Computed values

HSE06 with spin-orbit coupling where it matters, at 300 K predicts that Tl2ICl [I-4m2] (carriers: electrons) has a density-of-states mass of the electrons in HSE06 of 0.72 mₑ.
DD-RSH-CAM with spin-orbit coupling gives NaCuAl2Te4 [C2/m] a computed band gap of 2.16 eV.
HSE06 with spin-orbit coupling gives Ag₂BiHg₂Al₄SbTe₆ [No. 25] a band gap with spin-orbit coupling in HSE06 of 0.22 eV, a spin splitting at the valence edge in HSE06 of 13 meV, a linear coefficient of the valence edge's spin splitting in HSE06 of 1.30 eV Å, a share of Rashba's pattern in the valence edge's spins in HSE06 of 65 %, a share of the valence edge's spins on one axis in HSE06 of 98 % and an overall share of the valence edge's spins on one axis in HSE06 of 97 %.
Boltzmann equation in r2SCAN+rVV10 predicts that Tl₃AsTe₃ [No. 198] (temperature: 300) has a mean lattice thermal conductivity at 300 K by the Boltzmann equation in r2SCAN of 0.23 W/(m K), a lattice thermal conductivity in its worst direction at 300 K by the Boltzmann equation in r2SCAN of 0.23 W/(m K), a ratio of the best direction's lattice thermal conductivity to the worst's at 300 K by the Boltzmann equation in r2SCAN of 1.00, a mean width of the phonons, as a share of their frequency, in r2SCAN with dispersion forces at 300 K of 7.0 % and a share of the lattice thermal conductivity that is tunnelling between modes in r2SCAN with dispersion forces at 300 K of 56 %.
r2SCAN meta-GGA predicts that TiNiZn2 [Fm-3m] has a root-mean-square Fermi velocity of 3.10 10⁵ m/s, a plasma frequency along a of 3.07 eV, a plasma frequency along b of 3.07 eV and a plasma frequency along c of 3.07 eV.
HSE06 hybrid DFT predicts that BeBON [R3m] (temperature: 300, grain: 20) has a lattice thermal conductivity along c at 300 K by the Boltzmann equation in HSE06 of 301.12 W/(m K).
r2SCAN meta-GGA predicts that cubic sodium tungsten bronze (NaWO₃) has a magnetic moment of 0.00 μB per atom.
r2SCAN meta-GGA gives MgAgSb [No. 215] a magnetic moment of 0.00 μB per atom.
r2SCAN meta-GGA predicts that InMo₂Se₄ [No. 166] has a highest vibration at Γ, without the longitudinal shift of 330 cm⁻¹.
r2SCAN+U predicts that Cu₃VO₄ (110) [No. 121] (remark: perhaps lowered by a distortion) has a surface energy of 0.56 J/m².
r2SCAN+rVV10 predicts that K₃BaBi₄O₁₂ [No. 229] has a width of the clear window above the lowest plasmon of 0.08 eV, a width of the hyperbolic range of photon energy of 0.00 eV, a chroma C* of 6, a lightness L* of 40, a redness a* of -1 and a yellowness b* of -6.
HSE06 hybrid DFT predicts that CdZn₃BiSb₇ [No. 4] has a computed band gap of 1.02 eV.
r2SCAN meta-GGA predicts that Be2Sn2As3P [C2] has a shear modulus of 49 GPa and a Young's modulus of 119 GPa.
HSE06 hybrid DFT gives Rb3In10Sb7 [Cc] a computed least direct gap of 0.51 eV.
Experiment gives CuSbS2 (Pnma) a bulk modulus of 49 GPa (single crystal, synchrotron single-crystal XRD in neon). r2SCAN+rVV10 gives CuSbS₂ [No. 15] a bulk modulus of 41 GPa.
r2SCAN meta-GGA gives Au₃Hg [No. 164] a root-mean-square Fermi velocity of 12.94 10⁵ m/s, a plasma frequency along a of 7.45 eV, a plasma frequency along b of 7.45 eV and a plasma frequency along c of 8.28 eV.